First-principles data

1. NaCl-type strontium selenide: DFT-PBEsol directionally averaged hole effective mass (harmonic mean) 0.405 mₑ, arithmetic mean of the Voigt and Reuss shear moduli 29.44 GPa, VRH-averaged elastic modulus E 72.92 GPa, C$_{11}$ 108.5 GPa, C$_{12}$ 15.46 GPa
2. antifluorite Li2Te in Fm-3m: DFT-PBEsol directionally averaged hole effective mass (harmonic mean) 0.449 mₑ, arithmetic mean of the Voigt and Reuss shear moduli 18.77 GPa, VRH-averaged elastic modulus E 45.84 GPa, C$_{11}$ 48.21 GPa, C$_{12}$ 16.98 GPa
3. sphalerite-type cadmium telluride: DFT-PBE directionally averaged hole effective mass (harmonic mean) 0.154 mₑ; vs observed: hole mass = 0.66 m_e (zincblende, 77 K)
4. InGaN2 in R-3m: LAK directionally averaged hole effective mass (harmonic mean) 0.620 mₑ
5. tetragonal GaAlP$_2$ in P$\bar{4}$m2, No. 115: optB88-vdW directionally averaged hole effective mass (harmonic mean) 0.281 mₑ
6. rock-salt magnesium sulfide: vdW-DF-cx directionally averaged hole effective mass (harmonic mean) 0.492 mₑ
7. O3-NaRhO$_2$, -4.5% biaxial strain in the (0001) plane, other dimensions held: revPBE directionally averaged hole effective mass (harmonic mean) 3.064 mₑ, strain energy 52.07 meV/atom, mean biaxial stress (tension positive) -17.27 GPa
8. cubic boron phosphide, +2.4% biaxial strain in the (001) plane, other dimensions held: GFN1-xTB (tight binding) directionally averaged hole effective mass (harmonic mean) 0.222 mₑ, strain energy 16.22 meV/atom, mean biaxial stress (tension positive) 8.578 GPa
9. tetragonal calcium tungstate in I4$_1$/amd, No. 141: DFT-PBEsol (remark: doubtful) directionally averaged hole effective mass (harmonic mean) 6.332 mₑ
10. zinc-blende ZnS in F$\bar{4}$3m, No. 216, +0.8% biaxial strain in the (001) plane: r2SCAN+D3(BJ) directionally averaged hole effective mass (harmonic mean) 0.399 mₑ, strain energy 0.585 meV/atom, mean biaxial stress (tension positive) 0.699 GPa; vs observed: unstrained ZnS (zincblende, F-43m): hole mass = 0.59 m_e (300 K)
11. tetragonal MgZn$_2$O$_3$ in I4/mmm, No. 139, -0.75% uniaxial strain along [001]: MS2 (remark: doubtful) directionally averaged hole effective mass (harmonic mean) 0.829 mₑ
12. wurtzite copper(I) chloride in P6$_3$mc, No. 186: TPSS directionally averaged hole effective mass (harmonic mean) 1.032 mₑ; vs observed: CuCl (F-43m): hole mass = 2 m_e (experimental value from a literature table)
13. tetragonal AlBP$_2$ in P$\bar{4}$m2, No. 115: DFT-PBEsol directionally averaged hole effective mass (harmonic mean) 0.312 mₑ, arithmetic mean of the Voigt and Reuss shear moduli 74.93 GPa, VRH-averaged elastic modulus E 184.9 GPa, C$_{11}$ 224.1 GPa, C$_{12}$ 32.74 GPa
14. zinc-blende cadmium sulfide, -2.25% biaxial strain in the (111) plane, other dimensions held: DFT-PBEsol directionally averaged hole effective mass (harmonic mean) 0.277 mₑ, strain energy 11.51 meV/atom, mean biaxial stress (tension positive) -3.388 GPa; vs observed: unstrained CdS (wurtzite, P63mc): hole mass = 0.8 m_e
15. 3C-silicon carbide, at 9 GPa: GFN1-xTB (tight binding) directionally averaged hole effective mass (harmonic mean) 0.730 mₑ; vs observed: SiC (3C, F-43m) at ambient pressure: hole mass = 0.45 m_e
16. cubic Sr$_4$TeS$_3$ in Pm$\bar{3}$m, No. 221: PBE+D3(BJ) directionally averaged hole effective mass (harmonic mean) 0.395 mₑ
17. rock-salt strontium sulfide in Fm$\bar{3}$m, No. 225: DFT-PBEsol directionally averaged hole effective mass (harmonic mean) 0.492 mₑ
18. wurtzite AlN in P63mc, -2% biaxial strain in the (0001) plane: DFT-PBE directionally averaged hole effective mass (harmonic mean) 0.862 mₑ, strain energy 12.68 meV/atom, mean biaxial stress (tension positive) -9.750 GPa
19. NaNCO in R3m: DFT-PBE directionally averaged hole effective mass (harmonic mean) 2.635 mₑ
20. GaAlN2 in Pmc21: DFT (LDA) directionally averaged hole effective mass (harmonic mean) 0.611 mₑ
21. tetragonal Cd$_2$STe in P$\bar{4}$m2, No. 115: DFT-PBEsol directionally averaged hole effective mass (harmonic mean) 0.143 mₑ, arithmetic mean of the Voigt and Reuss shear moduli 14.87 GPa, VRH-averaged elastic modulus E 40.59 GPa, C$_{11}$ 77.06 GPa, C$_{12}$ 30.78 GPa
22. cubic carbon in Fd$\bar{3}$m, No. 227, +1.6% biaxial strain in the (001) plane, other dimensions held: revPBE directionally averaged hole effective mass (harmonic mean) 0.336 mₑ; vs observed: C (diamond, Fd-3m): hole mass = 1.1 m_e (single crystal, 1e+16 carriers per cm³, 300 K, type IIb, p-type, optical)
23. KAsS2 in R-3m: DFT-PBE (remark: doubtful) directionally averaged hole effective mass (harmonic mean) 1.333 mₑ
24. beta-cristobalite silica in I$\bar{4}$2d, No. 122, +1% uniaxial strain along [001]: DFT-PBE directionally averaged hole effective mass (harmonic mean) 3.301 mₑ
25. B1 lithium chloride: DFT-r2SCAN directionally averaged hole effective mass (harmonic mean) 1.147 mₑ
26. B1 sodium iodide: DFT-r2SCAN directionally averaged hole effective mass (harmonic mean) 0.830 mₑ
27. trigonal AlBN$_2$ in P3m1, No. 156: DFT-PBEsol directionally averaged hole effective mass (harmonic mean) 0.829 mₑ
28. cubic Na$_4$BrCl$_3$ in Pm$\bar{3}$m, No. 221: DFT-PBEsol directionally averaged hole effective mass (harmonic mean) 1.145 mₑ, arithmetic mean of the Voigt and Reuss shear moduli 14.54 GPa, VRH-averaged elastic modulus E 36.62 GPa, highest Gamma-point phonon wavenumber of the calculated cell 201.5 cm⁻¹, excess enthalpy over a mechanical mixture of Fm$\bar{3}$m NaCl and Fm$\bar{3}$m NaBr 9.357 meV/atom, Poisson's ratio from the Hill-averaged bulk and shear moduli 0.259
29. Na3As-type lithium phosphide: DFT-r2SCAN directionally averaged hole effective mass (harmonic mean) 0.689 mₑ
30. trigonal YAlN$_2$ in P3m1, No. 156: rSCAN directionally averaged hole effective mass (harmonic mean) 1.958 mₑ
31. cubic Al$_4$SbAs$_3$ in P$\bar{4}$3m, No. 215: DFT-PBEsol directionally averaged hole effective mass (harmonic mean) 0.196 mₑ, arithmetic mean of the Voigt and Reuss shear moduli 36.03 GPa, VRH-averaged elastic modulus E 91.56 GPa, highest Gamma-point phonon wavenumber of the calculated cell 382.0 cm⁻¹, excess enthalpy over a mechanical mixture of F$\bar{4}$3m AlAs and F$\bar{4}$3m AlSb 27.39 meV/atom, Poisson's ratio from the Hill-averaged bulk and shear moduli 0.271
32. zinc-blende beryllium selenide, -2.25% biaxial strain in the (001) plane, other dimensions held: AM05 directionally averaged hole effective mass (harmonic mean) 0.347 mₑ